Simulation summary

1. Al4FeTi3 [P4/mmm], on the lattice of Mn3FeAl4: AM05 density of electronic states g(E) within roughly 0.2 eV on either side of the Fermi level 0.846 states/eV per atom
2. Al3B2P4Sb [R3m], on the lattice of Al3B2As4Sb: r2SCAN meta-GGA density of electronic states g(E) within roughly 0.2 eV on either side of the Fermi level 0.101 states/eV per atom
3. InGa3BBi5 [R3m]: DFT (PBEsol) density of electronic states g(E) within roughly 0.2 eV on either side of the Fermi level 0.162 states/eV per atom
4. Nb2V [Cmmm]: DFT-LDA density of electronic states g(E) within roughly 0.2 eV on either side of the Fermi level 1.673 states/eV per atom
5. NiMo [Pmma]: r2SCAN meta-GGA density of electronic states g(E) within roughly 0.2 eV on either side of the Fermi level 0.843 states/eV per atom, mean Fermi speed 3.371 10⁵ m/s
6. FeMn2CrZr2 [C2/m]: DFT-LDA (remark: doubtful) density of electronic states g(E) within roughly 0.2 eV on either side of the Fermi level 0.963 states/eV per atom, spin polarisation in the vicinity of the Fermi level 15.48 %, maximum local spin moment 1.488 μB
7. VZrHf2N4 [Pmmm], on the lattice of Hf2ZrTiN4: DFT (PBEsol) density of electronic states g(E) within roughly 0.2 eV on either side of the Fermi level 0.445 states/eV per atom, spin polarisation in the vicinity of the Fermi level 19.38 %, maximum local spin moment 1.183 μB
8. NiPtV [P-6m2]: r2SCAN meta-GGA density of electronic states g(E) within roughly 0.2 eV on either side of the Fermi level 0.644 states/eV per atom, mean Fermi speed 4.668 10⁵ m/s
9. Cu4ZnRh [F-43m], on the lattice of RhAuCu4: HISS density of electronic states g(E) within roughly 0.2 eV on either side of the Fermi level 0.341 states/eV per atom
10. orthorhombic tricopper germanide: vdW-DF-cx density of electronic states g(E) within roughly 0.2 eV on either side of the Fermi level 0.280 states/eV per atom
11. SnSb3 [R-3m]: DFT (PBEsol) density of electronic states g(E) within roughly 0.2 eV on either side of the Fermi level 0.357 states/eV per atom
12. AgCrHf [P4/nmm]: BLYP density of electronic states g(E) within roughly 0.2 eV on either side of the Fermi level 0.688 states/eV per atom
13. GaIn2Zr [I4/mmm]: OFR2 density of electronic states g(E) within roughly 0.2 eV on either side of the Fermi level 0.293 states/eV per atom, mean Fermi speed 7.459 10⁵ m/s
14. InAu2Pd [P4/mmm]: LDA (VWN) density of electronic states g(E) within roughly 0.2 eV on either side of the Fermi level 0.436 states/eV per atom, mean Fermi speed 6.841 10⁵ m/s
15. SnPd2Li [Fm-3m]: BEEF-vdW density of electronic states g(E) within roughly 0.2 eV on either side of the Fermi level 0.410 states/eV per atom, mean Fermi speed 8.561 10⁵ m/s
16. SnZn2Ba2As [P-6m2], on the lattice of Ba2Au2SnAs: r2SCAN meta-GGA density of electronic states g(E) within roughly 0.2 eV on either side of the Fermi level 0.715 states/eV per atom, Drude plasma energy ħω_p averaged over directions 2.960 eV, ħω_p,ab 3.550 eV, c-axis Drude plasma frequency 1.035 eV, orientationally averaged ρλ figure of merit 21.91 10⁻¹⁶ Ω m², (ρλ)_ab 15.73 10⁻¹⁶ Ω m²
17. Mn2PtPd [P4/mmm]: r2SCAN meta-GGA (remark: not the ground state) density of electronic states g(E) within roughly 0.2 eV on either side of the Fermi level 0.275 states/eV per atom, mean Fermi speed 8.414 10⁵ m/s, spin polarisation in the vicinity of the Fermi level -10.90 %, maximum local spin moment 4.215 μB [experiment: ordered moment 4.093 μB (L1_0 (CuAu-I type), Pt/Pd disordered, for Mn, 296 K, neutron powder diffraction)]
18. Ta7Pt [I4/mmm]: HSE06 hybrid DFT density of electronic states g(E) within roughly 0.2 eV on either side of the Fermi level 0.580 states/eV per atom, arithmetic mean of the Voigt and Reuss shear moduli 84.96 GPa, Young's modulus (Voigt–Reuss–Hill average) 226.1 GPa, elastic tensor component C11 328.1 GPa, elastic tensor component C12 164.3 GPa, elastic tensor component C13 178.5 GPa
19. fcc iridium, +1.6% uniaxial strain along [110]: HSE06 hybrid DFT density of electronic states g(E) within roughly 0.2 eV on either side of the Fermi level 0.729 states/eV per atom, mean Fermi speed 9.433 10⁵ m/s
20. ZnAgYLa [F-43m]: MS2 density of electronic states g(E) within roughly 0.2 eV on either side of the Fermi level 0.964 states/eV per atom, mean Fermi speed 3.217 10⁵ m/s
21. Zr2CuZn6 [P6/mmm]: SCAN density of electronic states g(E) within roughly 0.2 eV on either side of the Fermi level 0.426 states/eV per atom
22. Cu2Sn3Al [Fmm2]: r2SCAN meta-GGA density of electronic states g(E) within roughly 0.2 eV on either side of the Fermi level 0.341 states/eV per atom
23. VSi [Pnma], on the lattice of TiSi: DFT (PBEsol) density of electronic states g(E) within roughly 0.2 eV on either side of the Fermi level 0.942 states/eV per atom
24. CuMoTi [P4/nmm], +0.75% biaxial strain in the (100) plane: DFT-LDA density of electronic states g(E) within roughly 0.2 eV on either side of the Fermi level 0.546 states/eV per atom